First-principles data

crystal & space group & case & measured & functional & V/N [Å³/atom] \\
\hline
Sb$_2$Te$_3$ & R$\bar{3}$m & - & volume 31.97 Å³/atom (302 K, diffraction) & PET-OMat-S+D3(BJ) (machine-learned potential) & 32 \\
Co3S4 & Fd-3m & +1.5% biaxial strain in the (001) plane & unstrained Co3S4 (Fd-3m): volume 14.91 Å³/atom (diffraction) & PBE & 15 \\
W$_2$TeO$_9$ & P4/mmm & +1% biaxial strain parallel to (001) & - & r2SCAN & 14 \\
Co$_2$LaAs$_2$ & I4/mmm & - & volume 17.21 Å³/atom (298 K, diffraction) & PBE & 17 \\
ordered KCaAs$_{0.5}$P$_{0.5}$ & P4mm & - & - & PBE & 33 \\
PdCo$_5$ & R32 & -2% [1$\bar{1}$00] uniaxial strain & - & PBEsol & 11 \\
ordered In$_{0.5}$Ga$_{0.5}$S & P6$_3$mc & - & - & PBE+D3(BJ) & 24 \\
YAlO3 & P3m1 & - & YAlO3 (P63/mmc): volume 12.34 Å³/atom (diffraction) & r²SCAN+rVV10 & 12 \\
ZnSe & P6$_4$22 & - & ZnSe (F-43m): volume 22.76 Å³/atom (diffraction) & LDA & 20 \\
SmO & F$\bar{4}$3m & under 12 GPa pressure & SmO (Fm-3m) at ambient pressure: volume 15.52 Å³/atom (diffraction) & PBE & 18 \\
AgMo & Pmma & - & - & rev-vdW-DF2 & 16 \\
Hg$_6$VMg & P$\bar{6}$m2 & - & - & PBE & 22 \\
TiCoAgAl & P4mm & -2.4% biaxial strain in the (001) plane & - & PBEsol & 14 \\
V$_2$ZnO$_6$ & C2 & - & volume 11.07 Å³/atom (diffraction) & PBEsol & 13 \\
Pt3Zn3Ga2 & Pmm2 & - & - & SevenNet-l3i5 (machine-learned potential) & 15 \\
In & R$\bar{3}$m & - & In (I4/mmm): volume 26.02 Å³/atom (diffraction) & PBEsol & 26 \\
ordered InSe$_{0.5}$S$_{0.5}$ & R3m & -0.75% biaxial strain parallel to (0001) & - & optB88-vdW & 29 \\
α-Sn$_2$P$_2$O$_7$ & P2$_1$/c & - & Sn2P2O7 (P-1): volume 15.19 Å³/atom (293 K, diffraction) & PET-OMat-S (machine-learned potential) & 16 \\
SnFe$_3$Mn$_3$Ge & P$\bar{6}$m2 & under 2.5 GPa pressure & - & PBEsol & 12 \\
ordered Sn$_{1.5}$Si$_{1.5}$Ge$_2$C & Pmm2 & +2% biaxial strain parallel to (100) & - & r2SCAN & 21 \\
Al$_2$Ga$_2$SiO$_8$ & C2/m & -1.6% biaxial strain parallel to (001) & - & PBE & 10 \\
rutile HfO$_2$ & - & - & HfO2 (P21/c): volume 11.53 Å³/atom (diffraction) & WC & 13 \\
ZrWS$_2$Te$_2$ & Pm & +1.6% [010] uniaxial strain & - & PBE+D3(BJ) & 24 \\
Ni$_2$PtCoSi$_4$ & Pm & - & - & PET-OMat-S (machine-learned potential) & 13 \\